Calculated properties

- Ga2ScAg3Se6 (space group I-4, tetragonal): r2SCAN E_f -0.74 eV atom⁻¹
- α-Ti (space group P63/mmc): SCAN cell volume per atom 17.2 Å3/atom [observed: volume 17.64 Å³/atom (diffraction)]
- TlCu3Se2 (space group C2/m), +1.5% biaxial strain in the (001) plane: r2SCAN50 calculated band-gap energy 3.49 eV
- Sn2Pb2SeS3 (space group Cmmm, orthorhombic), +0.5% uniaxial strain along [001]: HSE06 cell volume per atom 26.2 Å3/atom